Calculations on ZnSiO3 in R32 ((0001) in-plane biaxial strain of +2%) with DFT-PBE yield a volume of 9.5 Å³/atom. Measurements on unstrained ZnSiO3 (C2/c) find a volume of 11.05 Å³/atom (diffraction).

With PET-OMat-S (machine-learned potential), we obtain for CuGaS2 in P3m1 ((0001) in-plane biaxial strain of -2%) a volume of 18.8 Å³/atom. Experimentally, unstrained CuGaS2 (I-42d) has a volume of 18.75 Å³/atom (diffraction).